PBE gives Pd2Pt in Cmcm a volume of 15 Å³ per atom.
WC gives InGa3N2As2 in Pm a volume of 18 Å³ per atom.
PBE gives rocksalt lead(II) selenide in Fm-3m (pressurized to 1 GPa) a volume of 29 Å³ per atom. In experiments on PbSe (Fm-3m) at ambient pressure, the volume is 28.45 Å³/atom (120 K, diffraction).
PBE+D3(BJ) predicts that LiBaTeF in P4/nmm has a volume of 24 Å³ per atom.